Calculated properties

Formula  Space group  Case  Method  Remark  Result  measured
Nb4CN2  I4/mmm  -  PET-MAD-S 1.6 (machine-learned potential)  -  atomic volume 12 Å3/atom  -
ZrHfO4  P-4m2  at 12 GPa  PBE  -  calculated electronic band gap 4.3 eV  -
tetragonal C2 Nb1 Ta1  P4/mmm  -  revPBE  -  N(E) within ~0.2 eV of E$_F$ 0.344 states/eV per atom; average v$_F$ 8.495 10⁵ m/s  -
rhombohedral Ga2 In1 N3  R3  -  PBEsol  -  CBM effective mass 0.10 m_e  -
Ge2Y2Te5  P-3m1  -  rVV10  -  atomic volume 32 Å3/atom  -
tetragonal Bi1 Mn2 O6 Sr1  I4mm  magnetic moments reversed on every other (101) plane  LDA  -  atomic volume 11 Å3/atom  -
ferroelectric LiNbO$_3$  -  -  mBJ  -  calculated electronic band gap 4.2 eV  optical gap 3.81 eV (optical absorption)
ZnTaSbO6  F-43m  -  PBE  -  atomic volume 14 Å3/atom  -
monoclinic Ge3 S4 Sn1  C2/m  ε$_{biax}$ = -3% in the (001) plane, all other strains zero  r2SCAN  -  energy difference ΔE with respect to the unstrained lattice 19.99 meV/atom; average in-plane stress (tensile positive) -5.221 GPa  -
cubic Ca3 F8 Sr1  Pm$\bar{3}$m  +2% uniaxial strain parallel to [111]  MACE-MPA-0 (machine-learned potential)  -  atomic volume 15 Å3/atom  -
orthorhombic Au2 Mg1 P1  Cmcm  -  AM05  doubtful: it includes the strain energy of another functional's geometry  formation energy -0.2 eV/atom  -
trigonal C5 Ge1 Si4  P3m1  -  PBE  -  lowest optical-branch frequency at the BZ center (negative for an imaginary mode) 132.0 cm^-1  -
cubic Ca1 Cu3 O12 Sn4  Im$\bar{3}$  -  MACE-MPA-0 (machine-learned potential)  -  formation energy -1.6 eV/atom  -
tetragonal C3 Si1  P$\bar{4}$m2  biaxially strained by +1.5% in the (001) plane  HSE06  -  calculated electronic band gap 2.5 eV  -
Ru2CoNi  P2/m  on the lattice of Fe2CoNi  PBE  -  net magnetization 0.2 Bohr magnetons per atom  -
tetragonal Hf1 O6 Sn3  P4/mmm  -  SevenNet-0 (machine-learned potential)  without LO-TO splitting  highest phonon wavenumber at q = 0 (without LO–TO splitting) 739 cm^-1  -
Ge2CTe6  C222  -  PBE  doubtful  N(E) within ~0.2 eV of E$_F$ 0.213 states/eV per atom  -
tetragonal C1 Fe1 O2 Sr1  P4/mmm  +1.5% uniaxial deformation along [001], cell otherwise fixed  RPBE  -  net magnetization 0.4 Bohr magnetons per atom  -
L12 NaPb$_3$  -  -  PBE  doubtful  N(E) within ~0.2 eV of E$_F$ 0.535 states/eV per atom; average v$_F$ 5.733 10⁵ m/s  -
Zn4SO7  F-43m  -  LDA  -  K$_0$ 153 GPa  -
monoclinic Cd1 O3 Sn1  Cm  biaxially strained by -1% in the (100) plane  PBE  -  CBM effective mass 0.12 m_e  -
orthorhombic La2 Nb1 O7 Sc1  Ama2  -  MACE-MPA-0 (machine-learned potential)  -  K$_0$ 112 GPa  -
MgHgS2  R3m  -  r2SCAN+rVV10  -  direction-averaged hole mass m$_h$ (harmonic mean) 0.593 m_e  -
trigonal Cd1 Se2 Zn1  P3m1  pressurized to 2 GPa  PBEsol  without LO-TO splitting  highest phonon wavenumber at q = 0 (without LO–TO splitting) 221 cm^-1  -